At the r2SCAN+U level, cubic magnesium chromium oxide Mg6CrO8 (Fm-3m, cubic) shows an energy of formation of -2.84 eV/atom.
At the r²SCAN level, cubic lithium scandium cobalt antimonide LiScCoSb (F-43m, cubic) shows an energy of formation of -0.55 eV/atom.
According to r2SCAN+rVV10, triclinic C5H11N2O5P (P-1, triclinic) has an energy of formation of -0.75 eV/atom.
According to r²SCAN, CaGeO3 (R-3) has an energy of formation of -2.45 eV/atom. Experiment gives CaGeO3 (P-1) a formation enthalpy of -1280 kJ/mol (298 K, thermochemical tables).
At the r2SCAN+U+rVV10 level, FeGeF4 (C2/c) shows an energy of formation of -2.27 eV/atom.
According to r2SCAN+rVV10, trigonal thallium bismuth cadmium chloride TlBiCdCl6 (P-31c, trigonal) has an energy of formation of -1.29 eV/atom.
According to r²SCAN, monoclinic Rh-Pt compound Rh7Pt3 (C2/m, monoclinic) has an energy of formation of -0.02 eV/atom.
According to r²SCAN, orthorhombic yttrium cobalt silicide Y3Co2Si7 (Amm2, orthorhombic) has an energy of formation of -0.63 eV/atom.
At the r²SCAN level, rhombohedral La-Pt-Ag compound La3Pt8Ag (R3m, rhombohedral) shows an energy of formation of -1.01 eV/atom.
According to r²SCAN, cubic zirconium cobalt arsenide ZrCoAs (F-43m, cubic) has an energy of formation of -0.89 eV/atom.
According to r²SCAN, rhombohedral copper zinc silicide Cu6Zn8Si (R-3, rhombohedral) has an energy of formation of -0.04 eV/atom.
According to r²SCAN, tetragonal Zr-Au-In compound Zr12AuIn3 (P4/mmm, tetragonal) has an energy of formation of -0.29 eV/atom.
At the r²SCAN level, TbAsS (Pnma) shows an energy of formation of -1.82 eV/atom.
According to r²SCAN, Hf6FeGa2 (P-62m) has an energy of formation of -0.32 eV/atom.
According to r²SCAN, NaTlS2 (R-3m) has an energy of formation of -0.69 eV/atom.
At the r²SCAN level, rhombohedral Ca-Rh-Zn compound Ca2Rh2Zn15 (R-3m, rhombohedral) shows an energy of formation of -0.28 eV/atom.